Calculated properties

| crystal | symmetry | system | theory | remark | result | lab value |
|---|---|---|---|---|---|---|
| PdSi2Ti | Pmc2_1 | -2.4% uniaxial strain along [001] | DFT (PBE) | - | electronic density of states near the Fermi level (within about 0.2 eV) 0.427 states/eV per atom; energy relative to the unstrained structure 2.259 meV per atom; uniaxial stress σ (positive in tension) -2.077 GPa | - |
| ordered RuP0.5As0.5 | Pmc2_1 | - | PW91 | - | electronic density of states near the Fermi level (within about 0.2 eV) 0.539 states/eV per atom | - |
| GeMg2O6Ti | R3 | on the lattice of Mg2SnGeO6 | DFT (PBE) | doubtful | mh* (harmonic average over directions) 4.411 m₀ | - |
| CoO6Sr2Ti | P4/mmm | - | MACE-MPA-0 (machine-learned potential) | - | average volume per atom 11.9 A^3/atom | - |
| perovskite strontium ferrate(IV) | - | spins alternating (001) planes | DFT (PBEsol) | - | largest single-site spin moment (m_max) 2.783 Bohr magnetons; ΔE relative to the FM-initialized calculation 99.17 meV per Fe atom | SrFeO3 (cubic perovskite, Pm-3m): ordered moment 2.7 μB (for Fe, 77 K, stoichiometric, helical order) |
| Sr2CaZr2O7 | I4mm | on the lattice of Sr2CaTi2O7 | vdW-DF-cx | - | mh* (harmonic average over directions) 1.276 m₀ | - |
| ordered Ga0.75Al0.25As | Cm | +0.5% biaxial strain in the (001) plane | GFN1-xTB (tight binding) | - | average volume per atom 23.6 A^3/atom | - |
| ordered Ta1.5Nb1.5Sn | Pmm2 | - | PW91 | - | electronic density of states near the Fermi level (within about 0.2 eV) 1.171 states/eV per atom | - |
| hexagonal gallium phosphide | - | +1.5% biaxial strain in the (0001) plane, other dimensions held | DFT (PBE) | doubtful | static εr 13.0 | unstrained GaP (F-43m): static permittivity 11.11 |
| S4VW | P-6m2 | - | LDA (VWN) | - | magnetization M 0.00 μ_B/atom | - |
| BiGaS3 | P2_1/m | - | LAK | - | computed direct gap Eg,dir 2.106 eV | - |
| ordered Si0.5Sn0.5 | F-43m | at 2 GPa | GFN1-xTB (tight binding) | - | average volume per atom 26.6 A^3/atom | - |